r2SCAN meta-GGA run on fluorite MgF2 [Fm-3m] finished: atomic volume = 9.8 Å3/atom; vs experimental value: MgF2 (P42/mnm): volume 10.73 Å³/atom (diffraction)
DFT (PBE) run on Ti-Ta-Mo compound TiTaMo2 [P4/mmm, no. 123] finished: atomic volume = 16.4 Å3/atom
r2SCAN meta-GGA run on SnGeSi14 [P-4m2] finished: atomic volume = 21.0 Å3/atom
PET-MAD-S 1.6 (machine-learned potential) run on Mg-Au-Sn compound Mg2AuSn [F-43m, no. 216] finished: atomic volume = 20.6 Å3/atom
MACE-MPA-0 (machine-learned potential) run on Ge1 Ir1 Pd1 Si1 [Pm, no. 6], ε_biax = +2.4% in the (100) plane finished: atomic volume = 15.9 Å3/atom
rigid-ion Morse (force field) run on clinopyroxene magnesium metagermanate [C2/c, no. 15], +2.4% uniaxial deformation along [001] finished: atomic volume = 12.3 Å3/atom; vs experimental value: unstrained MgGeO3 (C2/c): volume 10.88 Å³/atom (293 K, diffraction)
optB88-vdW run on tantalum tin carbide (TaSnC2) [P63mc, no. 186], at 5 gigapascals finished: atomic volume = 15.2 Å3/atom
DFT (PBEsol) run on ZrO2 (zirconium dioxide) [P42/nmc, no. 137] finished: atomic volume = 11.1 Å3/atom; vs experimental value: volume 11.13 Å³/atom (diffraction)
r2SCAN meta-GGA run on C14 Laves phase TiFe2 [P63/mmc, no. 194] (remark: doubtful) finished: atomic volume = 13.3 Å3/atom; vs experimental value: volume 12.89 Å³/atom (diffraction)
PBE+D3(BJ) run on MoReS3Se [P-6m2], +1% biaxial strain in the (0001) plane finished: atomic volume = 17.8 Å3/atom
DFT (PBE) run on Au1 B1 O2 [R-3m, no. 166] finished: atomic volume = 9.7 Å3/atom
PET-OMAD-S (machine-learned potential) run on AlGa3O6 [R3], -1.6% biaxial strain in the (10-10) plane finished: atomic volume = 9.2 Å3/atom
PET-MAD-S 1.6 (machine-learned potential) run on titanium cobalt silicide (TiCoSi) [Pnma, no. 62] finished: atomic volume = 12.8 Å3/atom
PET-OMat-S (machine-learned potential) run on TiF [Fm-3m], at 10 GPa finished: atomic volume = 11.2 Å3/atom
rigid-ion Morse (force field) run on cubic SrSnO3 [Pm-3m], -1% uniaxial strain along [001] finished: atomic volume = 13.4 Å3/atom; vs experimental value: unstrained SrSnO3 (Pnma): volume 13.13 Å³/atom (diffraction)
r2SCAN meta-GGA run on cubic Sr2Si [Fm-3m] finished: atomic volume = 37.0 Å3/atom; vs experimental value: Sr2Si (Pnma): volume 33.35 Å³/atom (diffraction)